Simulation summary

Calculations on tetragonal VLiAs (space group P4/nmm, #129) with DFT-r2SCAN yield an atomic volume of 16 Å^3/atom.

When LaNiGa (P21/c) is measured, the volume is 20.64 Å³/atom (diffraction). Calculations on LaNiGa (space group P21/c) with DFT-r2SCAN yield an atomic volume of 21 Å^3/atom.

With r²SCAN+rVV10, we obtain for CsRhP (space group P63/mmc) an atomic volume of 26 Å^3/atom.

When TlF (Pma2) is measured, the volume is 21.63 Å³/atom (diffraction). With r²SCAN+rVV10, we obtain for cubic TlF (space group Fm-3m, #225) an atomic volume of 21 Å^3/atom.